Simulation summary

AgSb2Se6 (P-31m) by r2SCAN+rVV10 -> heat of formation -0.09 eV atom⁻¹
Cs2HfCl6 (Fm-3m) by r2SCAN+rVV10 -> heat of formation -2.41 eV atom⁻¹
Sr3Al2O5Te (P4/mmm) by r2SCAN -> heat of formation -2.95 eV atom⁻¹
CuCd2AlTe4 (I-4) by r2SCAN+rVV10 -> heat of formation -0.45 eV atom⁻¹
KCa4Hg2TlC16 (C2/m) by r2SCAN+rVV10 -> heat of formation -0.15 eV atom⁻¹
Be6HgH12 (R-3) by r2SCAN+rVV10 -> heat of formation -0.05 eV atom⁻¹
W2Se3S (Cm) by r2SCAN -> heat of formation -0.68 eV atom⁻¹
Ca2AuAs2 (P-6m2) by r2SCAN -> heat of formation -0.97 eV atom⁻¹
Hf2Sn2N (P-3m1) by r2SCAN -> heat of formation -0.75 eV atom⁻¹
Gd12Mg3Al10Si6O48 (R-3) by r2SCAN -> heat of formation -3.43 eV atom⁻¹
AlIrI2Br4 (C2/c) by r2SCAN+rVV10 -> heat of formation -0.75 eV atom⁻¹
NiPt (I41/amd) by r2SCAN -> heat of formation -0.09 eV atom⁻¹ [expt.: NiPt (P4/mmm): formation enthalpy = -19 kJ/mol, or -0.096 eV/atom (298 K, calorimetry)]